First-principles data

BaLaZn3In in P3m1 was studied in HSE, where its mean atomic volume equals 27.9 A^3/atom.

Within r²SCAN, ordered MgS0.8Te0.2 in I-4m2 (+0.75% (001) biaxial strain) is found to have a mean atomic volume of 24.7 A^3/atom.

Within MS-B86bl, MoNi in P4/nmm is found to have a mean atomic volume of 13.1 A^3/atom.

Within GGA-PBEsol, CaFePtSi2 in I-4m2 is found to have a mean atomic volume of 15.8 A^3/atom.

Ag2ZnSiO4 in Pc (-1.5% (001) biaxial strain) was studied in HSE, where its mean atomic volume equals 13.0 A^3/atom. Measurements on unstrained Ag2ZnSiO4 (Pc) find a volume of 12.98 Å³/atom (diffraction).

Within HSE, Pb2CdSn3S6 in C2/m is found to have a mean atomic volume of 25.4 A^3/atom.

Within DFT-LDA, Au3Pd2In in P-6m2 is found to have a mean atomic volume of 16.4 A^3/atom.

Within BEEF-vdW, MgPbSn2Te4 in P2/m is found to have a mean atomic volume of 33.1 A^3/atom.

Within rSCAN, SrPdH6 in R-3m (remark: doubtful: the cell isn't fully relaxed) is found to have a mean atomic volume of 10.3 A^3/atom.

ScPdCuGe2 in I-4m2 was studied in r2SCAN+D3(BJ)-ATM, where its mean atomic volume equals 16.2 A^3/atom.

CaCuGa3 in F222 was studied in GGA-PBEsol, where its mean atomic volume equals 17.9 A^3/atom.

NaMgSb in P4/nmm was studied in GGA-PBEsol, where its mean atomic volume equals 27.0 A^3/atom. In the lab, it shows a volume of 27.57 Å³/atom (diffraction).

AgAlS2 in P3m1 (-2.4% (11-20) biaxial strain) was studied in WC, where its mean atomic volume equals 17.6 A^3/atom. Experiment gives unstrained AgAlS2 (P3m1) a volume of 18.14 Å³/atom (diffraction).

LaPd3Si in P4mm was studied in r²SCAN, where its mean atomic volume equals 18.8 A^3/atom.

Ti2Nb3 in R-3m was studied in DFT-LDA, where its mean atomic volume equals 16.6 A^3/atom.

Within HSE, Ti2ZnN in P63/mmc (-1% (0001) biaxial strain) is found to have a mean atomic volume of 12.8 A^3/atom.

Within GGA-PBEsol, Y3LuGa2B2 in Cm is found to have a mean atomic volume of 19.2 A^3/atom.

Within DFT-LDA, CsKCa2Sb2 in P4mm is found to have a mean atomic volume of 38.0 A^3/atom.

Within GGA-PBEsol, Al4AsN3 in P3m1 is found to have a mean atomic volume of 13.1 A^3/atom.

Within GGA-PBEsol, delafossite LaCuO2 in R-3m (+1% uniaxial strain along [11-20]) is found to have a mean atomic volume of 17.8 A^3/atom. In the lab, unstrained LaCuO2 (R-3m) shows a volume of 18.10 Å³/atom (diffraction).

In2Al2AsSb3 in Pmm2 was studied in TM, where its mean atomic volume equals 29.8 A^3/atom.

Zn2LaCu in F-43m was studied in LAK, where its mean atomic volume equals 20.6 A^3/atom.

anatase-type SnO2 was studied in r²SCAN, where its mean atomic volume equals 13.7 A^3/atom. In experiments on SnO2 (P42/mnm), the volume is 11.91 Å³/atom (diffraction).

Within PET-MAD-S 1.6 (machine-learned potential), MgLi2SiSe4 in Pmn21 is found to have a mean atomic volume of 23.6 A^3/atom.